Simulation summary

monoclinic Ag2CdSiSTe3 (Cm, no. 8), Cm ordered phase, 50% dissimilar pairs by PBEsol+D3 (remark: doubtful: it includes the strain energy of another functional's geometry) → E_rel (reference: Cm ordering, 67% unlike pairs) 6.630 meV/atom
triclinic C9H7As3 (P-1, no. 2), at 2 GPa by HSE06+D3(BJ) → computed bandgap 0.98 eV
Ni2Nb2Si3Ge (P4mm), on the lattice of Ni2Mo2Si3Ge by optPBE-vdW → electronic density of states near the Fermi level (within about 0.2 eV) 0.714 states/eV per atom
Gd2Ni8AlGe (Immm) by PET-OMat-S (machine-learned potential) → volume per atom 14.2 Å3/atom
TiMnInC (P63mc) by DFT (PBEsol) → aggregate shear-wave velocity VS 3.582 km s⁻¹, Debye temperature derived from elastic moduli 499.5 K
tetragonal RhNiCu3Al5 (P4mm, no. 99) by DFT-LDA → computed bandgap 0.00 eV
orthorhombic WNi2 (Cmcm, no. 63) by r2SCAN meta-GGA → electronic density of states near the Fermi level (within about 0.2 eV) 0.706 states/eV per atom
NiIn2SnO6 (R3) by r2SCAN+rVV10 → maximum atom-resolved spin moment 1.693 μ_B
cubic perovskite barium zirconium oxide, initialized in Pm-3m symmetry by DFT (PBEsol) → energy per atom referenced to the I4/mcm structure 1.27 meV/atom
cubic ordered RbMg0.5Cd0.5F3 (Fm-3m, no. 225) by r2SCAN meta-GGA → volume per atom 15.1 Å3/atom
trigonal AuGaSTe (P3m1, no. 156) by r2SCAN+rVV10 (remark: doubtful: it includes the strain energy of another functional's geometry) → enthalpy of formation -0.12 eV per atom
trigonal MgLaNi2In2 (P-3m1, no. 164) by vdW-DF-cx → electronic density of states near the Fermi level (within about 0.2 eV) 0.795 states/eV per atom
hexagonal AlPO4 (aluminium orthophosphate) (P6422, no. 181) by r2SCAN meta-GGA → computed Eg (direct) 6.262 eV
rhombohedral Ba2Pd6GaAs (R-3m, no. 166) by HSE06 hybrid DFT (remark: without LO-TO splitting) → highest-frequency Γ mode without LO–TO splitting 275 cm^-1
rhombohedral Cs2Rb2KCuBi2 (R-3m, no. 166) by DFT-LDA (remark: doubtful: it includes the strain energy of another functional's geometry) → enthalpy of formation -0.35 eV per atom
HfN (P63/mmc), -2.25% uniaxial strain along [0001] by DFT (PBEsol) → volume per atom 11.3 Å3/atom [expt.: unstrained HfN (Fm-3m): volume 11.53 Å³/atom (diffraction)]
tetragonal Mo4Ir (I4/m, no. 87) by PET-OMat-S (machine-learned potential) → volume per atom 15.6 Å3/atom
In2Ga4Te5Se (Cm) by rev-vdW-DF2 → volume per atom 31.3 Å3/atom
rhombohedral Rh3PtAl4 (R-3m, no. 166) by vdW-DF-cx → electronic density of states near the Fermi level (within about 0.2 eV) 0.652 states/eV per atom
CoIrAl (F-43m) by PET-OMat-S (machine-learned potential) → lowest optical-branch frequency at the BZ center (negative for an imaginary mode) 172.1 cm^-1
cubic ordered K0.5Rb0.5UO3 (Fm-3m, no. 225), [111] axis strained uniaxially by +3% by LDA+U → maximum atom-resolved spin moment 0.856 μ_B, E(ε) − E(0) 5.949 meV/atom, uniaxial stress (tension positive) 4.087 GPa
Na3Ag3As2 (R-3m), on the lattice of Na3Ag3Sb2 by DFT (PBEsol) → median photon energy of the optical transitions 2.177 eV
monoclinic Ti2ReSSe5 (Cm, no. 8), with the lattice vectors of Mo2ReSSe5 by vdW-DF → electronic density of states near the Fermi level (within about 0.2 eV) 0.781 states/eV per atom
2H-moly disulfide (P63/mmc, no. 194), at 2 GPa by rev-vdW-DF2 → computed bandgap 0.70 eV
tetragonal ordered SrRhGe0.5Si0.5 (P4mm, no. 99) by r2SCAN meta-GGA → electronic density of states near the Fermi level (within about 0.2 eV) 0.482 states/eV per atom
cubic La3RuSn (Pm-3m, no. 221), at 2 GPa by DFT (PBEsol) → volume per atom 29.9 Å3/atom
Y2Cu2Te (P-6m2) by PET-OMat-S (machine-learned potential) → lowest optical-branch frequency at the BZ center (negative for an imaginary mode) 82.53 cm^-1
PtTe2 (Pa-3) by r2SCAN meta-GGA → polycrystalline longitudinal sound velocity 3.688 km s⁻¹, aggregate shear-wave velocity VS 1.686 km s⁻¹, Debye temperature derived from elastic moduli 194.7 K
HfTi3WC5 (R3m) by PET-OMat-S (machine-learned potential) → enthalpy of formation -0.72 eV per atom
tetragonal Ti4Ag3Au5 (I4mm, no. 107), I4mm ordered phase, 40% dissimilar pairs by r2SCAN meta-GGA → electronic density of states near the Fermi level (within about 0.4 eV) 0.404 states/eV per atom, relative energy vs. Imm2 ordering 9.520 meV/atom
CoCu (Pm-3m), at 10 GPa by SCAN+rVV10 (remark: doubtful: it includes the strain energy of another functional's geometry) → ΔH relative to P-3m1 273.9 meV/atom
trigonal CrVMoN3 (P3m1, no. 156), with the lattice vectors of CrVZrN3 by DFT (PBEsol) (remark: doubtful) → electronic density of states near the Fermi level (within about 0.2 eV) 0.649 states/eV per atom, DOS spin polarization near EF -33.16 %, maximum atom-resolved spin moment 2.009 μ_B